Simulation summary

[HSE06+D3] beta-acetonitrile (C₂H₃N), at 2 GPa: computed smallest direct gap = 8.074 eV, reciprocal of the direction-averaged inverse hole effective mass = 1.545 m₀
[HSE] TlNiInF₆ (P312), on the lattice of TlNiGaF6: maximum spin magnetic moment on a single atom = 1.771 Bohr magnetons
[WC] omega-phase Ti (remark: doubtful: the average over energy may be far from the value at the Fermi level itself, and can even change the other way): average DOS within approximately ±0.2 eV of the Fermi level = 1.018 states/eV per atom
[SevenNet-l3i5 (machine-learned potential)] Co₄PdCu (P-6), +0.8% uniaxial strain along [11-20]: elastic strain energy = 0.358 meV atom⁻¹, σ (uniaxial, tension positive) = 1.218 GPa
[r²SCAN] TiTa₃CN₃ (P3m1): average DOS within approximately ±0.2 eV of the Fermi level = 0.402 states/eV per atom
[GGA-PBEsol] ZrNbCAs (P-3m1), +2.4% biaxial strain in the (10-10) plane: computed energy band gap = 0.00 eV
[GGA-PBEsol] GdTe2 (P4/nmm), +2% uniaxial strain along [001]: cell volume per atom = 28.7 Å3/atom
[PET-OMat-S (machine-learned potential)] NiCu₃InBi (P3m1) (remark: doubtful: it relaxed to a cell whose proportions differ from the given one's by over 8%): incompressibility = 74 GPa
[r²SCAN] In₄CdS₃ (P2/c): ΔHf = -0.40 eV atom⁻¹
[HSE] ilmenite-type ZnSnO₃ (R-3), at 10 GPa: computed energy band gap = 3.67 eV [measured: ZnSnO3 (R-3) at ambient pressure: band gap 3.7 eV (powder, optical absorption)]
[r²SCAN] MoCr8 (I4/mmm): average DOS within approximately ±0.2 eV of the Fermi level = 0.603 states/eV per atom
[rev-vdW-DF2] AgCrP₂S₆ (P2/c), -1.2% uniaxial strain along [001] (remark: not the ground state): maximum spin magnetic moment on a single atom = 2.794 Bohr magnetons, elastic strain energy = 0.923 meV atom⁻¹, σ (uniaxial, tension positive) = -1.139 GPa
[r²SCAN] HoLa₂O₄Cl (P4/mmm): ΔHf = -3.61 eV atom⁻¹
[vdW-DF-C09] CsSnSb (P6₃mc) (remark: without LO-TO splitting): maximum zone-center phonon frequency (no LO-TO splitting) = 169 cm^-1
[r²SCAN] CuNiSn (P-62m): cell volume per atom = 14.7 Å3/atom
[BEEF-vdW] hcp Hf (P63/mmc): cell volume per atom = 22.5 Å3/atom [measured: volume 22.38 Å³/atom (diffraction)]
[HSEsol] SnSi₈C (R3m): computed energy band gap = 0.00 eV
[SevenNet-l3i5 (machine-learned potential)] V6OsCo (Pm-3): lowest ω_opt(Γ) (< 0 if imaginary) = 105.6 cm^-1
[r²SCAN+rVV10] Zn2CuGaSe4 (Amm2) (remark: doubtful: it includes the strain energy of another functional's geometry): energy difference ΔE with respect to the I-42m ordered configuration = 46.05 meV atom⁻¹
[r²SCAN] ZnY2GeN4 (I-42m): cell volume per atom = 14.8 Å3/atom
[GGA-PBEsol] fergusonite YNbO₄, +2.25% shear strain between [100] and [010]: reciprocal of the direction-averaged inverse hole effective mass = 1.778 m₀, elastic strain energy = 1.186 meV atom⁻¹, shear stress = 1.397 GPa
[GGA-PBEsol] Fe₂IrRh₃Pt₃ (Cm) (remark: not the ground state): magnetization M = 0.70 Bohr magnetons per atom
[HISS+SOC] Y4PdNi2Zn (R-3m): computed energy band gap = 0.00 eV
[PET-OMAD-S (machine-learned potential)] MgZnSeTe (Cc): polycrystalline shear modulus in the Voigt-Reuss-Hill approximation = 17.51 GPa, Young's modulus (Voigt–Reuss–Hill average) = 46.66 GPa, polycrystalline Poisson's ratio ν (Hill average) = 0.332, polycrystalline longitudinal sound velocity = 3.930 km s⁻¹, S-wave velocity of the polycrystalline material = 1.969 km s⁻¹, Debye characteristic temperature from elastic data = 218.6 K
[SevenNet-0 (machine-learned potential)] MnAu₃Cu (C2/c) (remark: doubtful: it relaxed to a cell whose proportions differ from the given one's by over 8%): lowest ω_opt(Γ) (< 0 if imaginary) = 37.27 cm^-1
[WC] Co₄CuAl₅ (R-3m), +3% biaxial strain in the (0001) plane: average DOS within approximately ±0.2 eV of the Fermi level = 0.601 states/eV per atom
[MS2] bcc Si: average DOS within approximately ±0.2 eV of the Fermi level = 0.438 states/eV per atom, mean Fermi velocity ⟨vF⟩ = 18.69 10⁵ m/s
[RPA@r²SCAN] CaB₂S₄ (I4/m): ΔHf = -1.11 eV atom⁻¹
[r²SCAN] CdBH₅ (C2/c): computed smallest direct gap = 2.887 eV
[MACE-MPA-0 (machine-learned potential)] TiPt₃ (Pmmn): ΔHf = -0.82 eV atom⁻¹
[PET-OMat-S (machine-learned potential)] Ag7Ni2 (I4/mmm): polycrystalline shear modulus in the Voigt-Reuss-Hill approximation = 27.73 GPa, Young's modulus (Voigt–Reuss–Hill average) = 76.32 GPa, C11 = 143.8 GPa, C12 = 65.30 GPa, C13 = 98.04 GPa, C33 = 113.1 GPa
[LDA] FeIr4Al3 (P4/mmm): cell volume per atom = 13.1 Å3/atom